## K1 Mo2 O8 Sc1 (No. 164)
r²SCAN+SOC results
valence spin splitting: 0.00 meV
valence spin splitting coefficient α: 0.00 eV Å
conduction spin splitting: 0.00 meV
conduction spin splitting coefficient α: 0.00 eV Å

## Ba1 Mo1 O4 (No. 11)
r2SCAN results
bulk modulus: 36 GPa
expt.: Ba1 Mo1 O4 (scheelite, I41/a): bulk modulus 56 GPa (high-pressure synchrotron powder X-ray diffraction)

## O2 Rh1 Sr1 (No. 63)
r2SCAN results
mean Bader basin volume (Sr): 17.0 Å³
mean Bader basin volume (Rh): 16.9 Å³
mean Bader basin volume (O): 13.3 Å³

## Br2 Cl1 Lu1 (No. 5)
r²SCAN+rVV10 results
hole mass (at 20° from the normal to the ab plane): 0.73 m_e
hole mass (at 20° from a): 3.4 m_e
hole mass (along b): 6.6 m_e

## La6 Mg23 S1 (No. 225)
r2SCAN results
interband ε2 (0.5 eV): 60
interband ε2 (0.75 eV): 73
interband ε2 (1 eV): 56
interband ε2 (1.25 eV): 41
interband ε2 (1.5 eV): 35
interband ε2 (2 eV): 18

## Mg1 Mn1 Na2 O4 (No. 10)
r²SCAN+U results
shear modulus: 87.7 GPa
Young's modulus: 213 GPa
Poisson ratio: 0.21
density: 3.89 g/cm³
hydrostatic bulk modulus: 122 GPa
universal anisotropy index: 0.33

## Br1 Cu1 S1 (No. 164)
r²SCAN+rVV10 results
states at the Fermi level: 0.30 per eV per atom

## As1 O5 S1 (No. 2)
r2SCAN results
mean Bader basin volume (As): 8.8 Å³
mean Bader basin volume (S): 3.5 Å³
mean Bader basin volume (O): 14.6 Å³

## Fe1 Nb1 Si1 (No. 62)
r2SCAN results
formation energy: -0.6 eV/atom

## Y2FeGe4 (Amm2)
r2SCAN results
volume: 20 Å³/atom

## Mn1 O13 Pb4 Sb3 (No. 8)
r²SCAN+U results
mean Bader basin volume (Pb): 21.1 Å³
mean Bader basin volume (Mn): 8.1 Å³
mean Bader basin volume (Sb): 9.0 Å³
mean Bader basin volume (O): 13.2 Å³

## AmS2O9 (P-1)
r2SCAN results
electron effective mass: 7.90 m_e

## Br6 Cd1 Pb1 Sn1 (No. 102)
r²SCAN+rVV10 results
field gradient Vzz (Pb): -5.34 ×10²¹ V/m²
field gradient's asymmetry (Pb): 0.20
field gradient Vzz (Cd): -1.21 ×10²¹ V/m²
field gradient's asymmetry (Cd): 0.10
field gradient Vzz (Sn): -2.14 ×10²¹ V/m²
field gradient's asymmetry (Sn): 0.16

## Bi3 Br1 La5 (No. 193)
r²SCAN+rVV10 results
log moment slope with log volume: 1.82
hydrostatic bulk modulus: 58.8 GPa

## TiAsS (Immm)
r2SCAN results
states at the Fermi level: 0.15 per eV per atom

## Ca2 Cu1 Zn1 (No. 123)
r2SCAN results
nearest neighbours (Ca–Cu): 3.11 Å
nearest neighbours (Ca–Zn): 3.11 Å